Calculated properties

Crystal, Space group, Case, Functional, Remark, Result, observed
dolomite CaMgC2O6, R-3, +1% uniaxial strain along [0001], r2SCAN, -, a 4.807 angstrom; unit-cell edge length c 16.06 angstrom; ρ_calc 2.859 g/cm3; average nearest-neighbor distance 1.479 angstrom; min. O–1NN distance 1.290 angstrom; maximum first-shell O–neighbour separation r_max 1.290 angstrom, "unstrained CaMgC2O6 (dolomite, R-3): a = 4.808, c = 16.01 Å, density = 2.85 g/cm³ (specific gravity)"
AlCuPt2, "P4/mmm, no. 123", -, r2SCAN, -, a 3.972 angstrom; unit-cell edge length c 3.489 angstrom; ρ_calc 14.50 g/cm3; average nearest-neighbor distance 2.643 angstrom; minimum distance from Pt to any other atom 2.643 angstrom, -
Tl3VO4, Imm2, +0.75% uniaxial strain along [100], r2SCAN, -, a 5.924 angstrom; unit-cell edge length b 8.211 angstrom; unit-cell edge length c 6.481 angstrom; ρ_calc 7.669 g/cm3; average nearest-neighbor distance 2.013 angstrom; min. V–1NN distance 1.706 angstrom, -
MgO6Pb2Ru, "C2/m, no. 12", -, PBEsol, -, a 9.573 angstrom; unit-cell edge length b 5.549 angstrom; unit-cell edge length c 5.622 angstrom; ρ_calc 8.682 g/cm3; average nearest-neighbor distance 2.043 angstrom; β angle of the conventional unit cell 125.5 degrees, -
CdSeTeZn, "I212121, no. 24", pressure: 2 GPa, HSE06, -, a 6.084 angstrom; unit-cell edge length b 6.096 angstrom; unit-cell edge length c 11.99 angstrom; ρ_calc 5.740 g/cm3; average nearest-neighbor distance 2.553 angstrom; min. Cd–1NN distance 2.663 angstrom, -
MgSe4SiTl2, "I-42m, no. 121", -, HSE06, -, a 8.150 angstrom; unit-cell edge length c 6.565 angstrom; ρ_calc 5.918 g/cm3; average nearest-neighbor distance 2.579 angstrom, -
BMg3N3, "P4/mmm, no. 123", -, r2SCAN, -, a 3.077 angstrom; unit-cell edge length c 7.846 angstrom; ρ_calc 2.810 g/cm3; average nearest-neighbor distance 1.749 angstrom; min. N–1NN distance 1.340 angstrom; maximum first-shell N–neighbour separation r_max 2.176 angstrom, "BMg3N3 (hexagonal, Mg3BN3(I), low-pressure phase, P63/mmc): density = 2.39 g/cm³"
Al4N2PSb, Pm, +0.5% uniaxial strain along [001], PBEsol, -, a 5.801 angstrom; unit-cell edge length b 3.516 angstrom; unit-cell edge length c 6.332 angstrom; ρ_calc 3.712 g/cm3; average nearest-neighbor distance 2.065 angstrom; min. Sb–1NN distance 2.582 angstrom, -
Al3InN4, "Pm, no. 6", biaxially strained by -2% in the (010) plane, r2SCAN, -, a 5.085 angstrom; unit-cell edge length b 3.242 angstrom; unit-cell edge length c 5.479 angstrom; ρ_calc 4.629 g/cm3; average nearest-neighbor distance 1.892 angstrom; min. N–1NN distance 1.817 angstrom, -
ZB InP, -, -, r2SCAN, -, a 5.904 angstrom; ρ_calc 4.706 g/cm3; average nearest-neighbor distance 2.556 angstrom; average nearest-neighbor distance around P (CN = 4) 2.556 angstrom, "a = 5.9 Å (zincblende, 298 K), density = 4.79 g/cm³ (theoretical density)"
BaGa3Si, "I4mm, no. 107", -, r2SCAN, -, a 4.645 angstrom; unit-cell edge length c 10.15 angstrom; ρ_calc 5.681 g/cm3; average nearest-neighbor distance 2.751 angstrom; average nearest-neighbor distance around Ga (CN = 4) 2.641 angstrom, -
Ge3Si5, "P-4m2, no. 115", -, PBEsol, -, a 3.902 angstrom; unit-cell edge length c 10.99 angstrom; ρ_calc 3.555 g/cm3; average nearest-neighbor distance 2.382 angstrom; min. Si–1NN distance 2.363 angstrom; maximum first-shell Si–neighbour separation r_max 2.396 angstrom, -
CsGaSe2, C2/c, at 0.5 GPa, r2SCAN, -, a 7.632 angstrom; unit-cell edge length b 12.54 angstrom; unit-cell edge length c 6.172 angstrom; ρ_calc 4.434 g/cm3; average nearest-neighbor distance 2.750 angstrom; min. Ga–1NN distance 2.415 angstrom, "CsGaSe2 (C2/c): a = 7.651, b = 12.552, c = 6.17 Å (295 K, powder X-ray diffraction, on the paper's own axes)"
Cd5MgS6, "Cm, no. 8", biaxially strained by -2.4% in the (010) plane, r2SCAN, -, a 6.981 angstrom; unit-cell edge length b 12.70 angstrom; unit-cell edge length c 6.981 angstrom; ρ_calc 4.430 g/cm3; average nearest-neighbor distance 2.485 angstrom; min. Cd–1NN distance 2.519 angstrom, -
BiInO4, "P2/c, no. 13", -, r2SCAN, -, a 4.947 angstrom; unit-cell edge length b 5.875 angstrom; unit-cell edge length c 5.394 angstrom; ρ_calc 8.218 g/cm3; average nearest-neighbor distance 2.092 angstrom; β angle of the conventional unit cell 91.66 degrees, -
orthorhombic CuGeO3, -, -, r²SCAN+D3(BJ), not the ground state, a 8.248 angstrom; unit-cell edge length b 2.937 angstrom; unit-cell edge length c 4.845 angstrom; ρ_calc 5.212 g/cm3; average nearest-neighbor distance 1.788 angstrom; min. Cu–1NN distance 1.933 angstrom, "a = 8.47 Å (295 K, b of the source's Pbmm setting, on the paper's own axes), density = 5.11 g/cm³"